silicon carbide (No. 187) / non-SCC DFTB (tight binding) / average volume per atom: 11.6 A^3/atom [experimental value: SiC (R3m): volume = 10.36 Å³/atom (diffraction)]
ordered Zr₀.₅Ti₀.₅N (No. 123) / PBE / min. optical phonon freq. at Γ (imag. as negative): 216.5 1/cm